SbSBr (antimony sulfobromide) (space group Pnma, No. 62), -1.2% biaxial strain in the (100) plane / PET-MAD-S 1.6+D3(BJ) (machine-learned potential) / average volume per atom 26.5 Å³ per atom [experiment: unstrained SbSBr (Pnma): volume 26.18 Å³/atom (diffraction)]
NbNi9Ga2 (space group P4/mmm) / DFT (PBEsol) / formation energy per atom -0.36 eV per atom
GaAlN2 (space group P3m1, No. 156), P3m1 order with 17% unlike pairs / HSE06 hybrid DFT (remark: doubtful: it includes the strain energy of another functional's geometry) / energy difference ΔE with respect to the P3m1 arrangement having 33% dissimilar-atom pairs -0.743 meV per atom
CuSiSb2 (space group P4/mmm, No. 123), at 2 GPa / DFT (PBE) / N(E) within ~0.2 eV of E_F 0.487 states/eV per atom
GaAs (gallium arsenide) / DFT (PBE) / a 5.768 angstrom / D_calc 5.005 g cm⁻³ / mean nearest-neighbour distance 2.498 angstrom / smallest separation between any gallium atom and another atom 2.498 angstrom [experiment: a = 5.65 Å (unstrained), density 5.32 g/cm³ (semi-insulating)]
RuRhTi2 (space group P4/mmm, No. 123), on the lattice of RuRhAl2 / DFT (PBEsol) / mean nearest-neighbour distance 2.573 angstrom / average distance from the Ti site to its 8 nearest neighbors 2.573 angstrom
Rb2Ca2AsSb (space group P4mm, No. 99) / DFT-LDA / lowest optical phonon frequency at Γ (imaginary shown as negative) 43.01 1/cm
CdSnSb2 (space group R3m, No. 160) / SevenNet-l3i5 (machine-learned potential) (remark: without LO-TO splitting) / top zone-centre optical mode 174 1/cm
Hf2ZrCAs (space group R3m, No. 160) / PET-MAD-S 1.6 (machine-learned potential) / elastic tensor component C44 58.53 GPa / Poisson's ratio (Hill) 0.281 / longitudinal wave speed c_L in a polycrystal 4.557 km/s / polycrystalline shear wave velocity 2.515 km/s / Θ_D (elastic) 319.6 K
coesite (silica) / MACE-MPA-0+D3(BJ) (machine-learned potential) / average volume per atom 11.6 Å³ per atom [experiment: volume 11.38 Å³/atom (diffraction)]
PbZn2 (space group P63/mmc, No. 194) / DFT (PBEsol) (remark: doubtful) / N(E) within ~0.4 eV of E_F 0.309 states/eV per atom
TiCu (space group P-6m2), at 4.5 GPa / DFT-LDA / N(E) within ~0.2 eV of E_F 1.094 states/eV per atom / ⟨v_F⟩ 2.861 10⁵ m/s
Tm2Ru3Fe12Co2 (space group R-3m, No. 166) / DFT (PBE) / a 8.445 angstrom / cell length c 12.51 angstrom
wurtzite zinc selenide (space group P63mc, No. 186), -3% biaxial strain in the (0001) plane / DFT (PBE) / hole effective mass (harmonic mean over directions) 0.260 m_0 / energy difference ΔE with respect to the unstrained lattice 17.83 meV per atom / average in-plane normal stress (+ tensile, − compressive) -4.021 GPa [experiment: unstrained ZnSe (zincblende, F-43m): hole mass 0.6 m_e (300 K)]
Sr2CuSbO6 (space group Fm-3m, No. 225) / DFT (PBEsol) / a 7.879 angstrom / D_calc 6.199 g cm⁻³ / mean nearest-neighbour distance 2.126 angstrom
La2ZrN2S2 (space group P-6m2) / DFT (PBE) / D_calc 5.279 g cm⁻³ / mean nearest-neighbour distance 2.515 angstrom / a 3.722 angstrom / cell length c 12.09 angstrom / average distance from the La site to its 7 nearest neighbors 2.803 angstrom
MgTa2O6 (space group P42/mnm) / HSE06@PBE / calculated lowest direct bandgap 4.809 eV [experiment: band gap 4.28 eV (absorption edge in optical transmission)]
Sn5CdO6 (space group Pmm2, No. 25), -1% biaxial strain in the (001) plane / PBE+D3(BJ) / longest Cd–neighbour distance in the first coordination sphere 2.365 angstrom / (001) out-of-plane strain 0.482 %
CeSb (cerium antimonide) (space group Fm-3m, No. 225), +2% biaxial strain in the (001) plane, other dimensions held / SevenNet-0 (machine-learned potential) / energy difference ΔE with respect to the unstrained lattice 11.70 meV per atom / average in-plane normal stress (+ tensile, − compressive) 2.708 GPa
LiFeAs (space group P4/nmm) / LAK / N(E) within ~0.2 eV of E_F 0.461 states/eV per atom / spin polarization near the Fermi level -19.69 % / maximum atom-resolved spin moment 2.823 μB
InGa3O6 (space group R3, No. 146), +3% biaxial strain in the (0001) plane / GFN1-xTB (tight binding) / average volume per atom 11.5 Å³ per atom
In3GaP4 (space group P-43m) / GW (G0W0@PBEsol) / calculated band gap E_g 1.35 eV [experiment: In0.75Ga0.25P (P63mc): band gap 1.6 eV (nanostructure, 10 K, photoluminescence assigned to band-to-band emission)]
ReSeTe (space group P-6m2, No. 187) / PBE+D3(BJ) / D_calc 10.05 g cm⁻³ / mean nearest-neighbour distance 2.613 angstrom / a 3.402 angstrom / cell length c 12.95 angstrom / average distance from the Re site to its 6 nearest neighbors 2.613 angstrom
K3Fe2Cl7 (space group I4/mmm, No. 139) / HSE06 hybrid DFT / magnetic moment 0.67 μB/atom
EuZn2Ge2 (space group I4/mmm, No. 139), at 0.5 GPa / DFT (PBE) / a 4.267 angstrom / cell length c 10.92 angstrom / D_calc 7.150 g cm⁻³ / mean nearest-neighbour distance 2.706 angstrom / average distance from the Eu site to its 16 nearest neighbors 3.370 angstrom [experiment: EuZn2Ge2 (I4/mmm) at ambient pressure: a = 4.348, c = 10.589 Å (single crystal, single-crystal X-ray diffraction)]
alpha-vanadium pentoxide / r2SCAN meta-GGA / longest O–neighbour distance in the first coordination sphere 2.031 angstrom
Ba2SrSO6 (space group Fm-3m, No. 225) / WC / average electron effective mass 0.50 m_0
CdZnSeTe (space group P3m1, No. 156), +1.5% biaxial strain in the (10-10) plane / Stillinger-Weber (force field) / energy difference ΔE with respect to the unstrained lattice 3.897 meV per atom / average in-plane normal stress (+ tensile, − compressive) 1.467 GPa
La2CoO4 (space group I4/mmm, No. 139), +2.4% biaxial strain in the (001) plane, other dimensions held / DFT (PBEsol) / magnetic moment 0.26 μB/atom
NaBe2BO3F2 (space group R32, No. 155) / DFT (PBE) / calculated band gap E_g 5.64 eV
CaB6 (space group Pm-3m) / r2SCAN meta-GGA / average volume per atom 10.1 Å³ per atom [experiment: volume 10.17 Å³/atom (diffraction)]
MoWCrN3 (space group P3m1, No. 156) / r2SCAN meta-GGA / calculated band gap E_g 0.00 eV